Computed values

Co₃NiSi₈ (I4/mmm)
functional: DFT-LDA
lattice constant a: 5.292 Å
lattice constant c: 10.61 Å

In₃Al₃P₄As₂ (Cm), neutral Al antisite on the In site (Al_In) (next to 4 P), 36 atoms per supercell
functional: GGA-PBEsol
computed widest gap near the Fermi level: 1.378 eV
computed gap between filled and empty levels: 1.378 eV

(112̄0)-oriented Al₂GaP₂As surface (P3m1), d_slab = 7.8 Å
functional: HSE06@PBE
electron affinity: 3.9 eV

(001)-oriented RuPt₄ surface (Immm), d_slab = 13.8 Å
functional: GGA-PBE
work function: 5.0 eV

(100)-oriented In₂Ga₃As₅ surface (C2), d_slab = 9.2 Å
functional: GGA-PBEsol
surface energy: 0.8 J/m²

AlInPO5 (P1)
functional: GGA-PBE
remark: doubtful: it includes the strain energy of another functional's geometry
energy of formation: -2.1 eV per atom

TiMo₂Si₆ (C222), neutral vacancy on the Mo sublattice (V_Mo), pure-element reservoirs, 36-atom supercell
functional: optB88-vdW
remark: doubtful: it includes the strain energy of another functional's geometry
defect formation energy: 2.9 eV

CdI2-type platinum dioxide, free-standing 2D crystal, number of layers: 4
functional: rev-vdW-DF2
ionization potential: 7.2 eV

PdPtSTe (R3m), free-standing 2D crystal, number of layers: 4
functional: r²SCAN+D3(BJ)
cleavage energy: 0.8 J/m²

In (I4/mmm), (001) surface, 9.1 Å film
functional: WC+SOC
remark: doubtful: the k-mesh, or the interpolation on it, may be too coarse
density of states within about 0.2 eV of the Fermi level: 0.544 states/eV per atom

Mo₂Pt₄NiSi₅ (Pm)
functional: GGA-PBEsol
energy of formation: -0.5 eV per atom

(112̄0)-oriented TiNbCN surface (R3m), d_slab = 6.2 Å
functional: GGA-PBE
work function: 3.8 eV

sapphire (alumina), (101̄1) surface plane, d_slab = 6.0 Å
functional: HSE06@PBE
computed smallest direct gap: 6.622 eV
observed: bulk Al2O3 (α, R-3c): band gap 8.8 eV (direct)

(101̄0)-oriented wurtzite aluminum phosphide surface, d_slab = 10.0 Å
functional: AM05
electron affinity: 3.7 eV

δ-WN (P-6m2)
functional: SCAN
remark: doubtful: it includes the strain energy of another functional's geometry
energy of formation: 0.0 eV per atom
observed: formation enthalpy -24.5 kJ/mol (δ, WC-type, 298 K)

KMgBi (P4/nmm), (100) surface, 7.3 Å film
functional: BLYP
ionization potential: 2.9 eV

MoSTe (R3m), free-standing 2D crystal, number of layers: 2
functional: PBE+D3(BJ)
remark: doubtful
electron affinity: 5.8 eV

RbSrCO3F (P-6m2), (11-20) surface, 5.3 Å film
functional: HSE06 hybrid DFT
ionization potential: 6.4 eV

TaNbN₂ (P6̄)
functional: MACE-MPA-0 (machine-learned potential)
elastic constant C44: 98.14 GPa
highest zone-centre vibration of the computed cell: 556.3 cm⁻¹

(112̄0)-oriented GaAl₂P₃ surface (P3m1), d_slab = 5.8 Å
functional: GGA-PBE
electron affinity: 5.1 eV

rhombohedral bismuth triiodide
functional: HSE06 hybrid DFT
computed band gap: 3.1 eV
observed: optical gap 1.68 eV (UV-Vis)

SnGe2O6 (C2/c), (001) surface, 10.6 Å film
functional: GGA-PBEsol
mean distance to the nearest neighbour: 1.823 Å
distance between the film's outermost nuclei: 9.751 Å
shortest distance between two atoms: 1.733 Å

SnGeHfSiO8 (Imm2)
functional: SevenNet-l3i5 (machine-learned potential)
energy of mixing from SnGeSi2O8 and SnGeHf2O8 in the Imm2 structure: 26.92 meV/atom

(101̄0)-oriented FeCo₂Si₆ surface (P3̄m1), d_slab = 6.5 Å
functional: GGA-PBEsol
remark: doubtful
surface energy: 2.1 J/m²